Simulation summary

| Compound | Space group | System | Functional | Remark | Result | measured |
|---|---|---|---|---|---|---|
| AlB2-type YB2 | P6/mmm | (11-20) surface, 8.2 Å film | PET-MAD-S 1.6 (machine-learned potential) | - | surface energy γ 2.2 J/m^2 | - |
| ferric niobate | Cmmm | nitrogen dopant on an oxygen site (N_O) (next to 2 Fe and 1 Nb), +2% (001) epitaxial strain ({001} in tetragonal indexing), dopant fraction 1/16 | PBEsol | not the ground state | a-axis lattice constant 6.659 Å; lattice constant b 6.833 Å; lattice parameter c 2.959 Å; avg. dopant–NN distance (3 neighbors) 1.905 Å; change in average atomic volume -1.185 % | - |
| Ge11Si | P1 | neutral Ge vacancy (site 5 of 11), 24-atom cell, Si-rich | PET-OMat-S (machine-learned potential) | - | defect formation energy 2.9 eV | - |
| GaIn3P2As2 (010) surface | Cm | 10.4 Å thick film | PBE | - | electron affinity 4.1 eV | - |
| BeGePAs | R3m | - | PET-OMat-S (machine-learned potential) | without LO-TO splitting | top zone-centre optical mode 532 cm^-1 | - |
| HfSSe | P3m1 | - | PBE+D3(BJ) | - | a-axis lattice constant 3.660 Å; lattice parameter c 29.55 Å | - |
| CrMoB4 | R-3m | - | PBE | - | electronic DOS in a window of about ±0.4 eV centered on the Fermi energy 0.367 states/eV per atom | - |
| ThGeTe | I4/mmm | - | r2SCAN | - | a-axis lattice constant 4.227 Å; lattice parameter c 18.42 Å; D_calc 8.723 g/cm^3; mean nearest-neighbour (NN) spacing 3.103 Å; minimum distance between any two atoms 2.989 Å | ThGeTe (tetragonal): density = 8.97 g/cm³ (powder, X-ray density) |
| ordered Mg0.75Zn0.25O | Pm-3m | aluminum dopant on a zinc site (Al_Zn), 1/4 substitution | PBEsol | - | substitutional energy -1.6 eV | - |
| TiAl2 | Cmcm | (001) surface, 9.4 Å film | SevenNet-0 (machine-learned potential) | - | surface energy γ 1.4 J/m^2 | - |
| yttrium orthoniobate | P21 | - | r2SCAN+rVV10 | - | average volume per atom 12 A^3/atom | YNbO4 (C2/c): volume = 12.22 Å³/atom (diffraction) |
| andalusite (Al2SiO5) | - | zinc dopant on an aluminum site (Zn_Al) (6-fold site), 1/8 substitution | r2SCAN | - | cell spin magnetic moment 0.999 Bohr magnetons; largest local spin magnetic moment μ_spin 0.238 Bohr magnetons | - |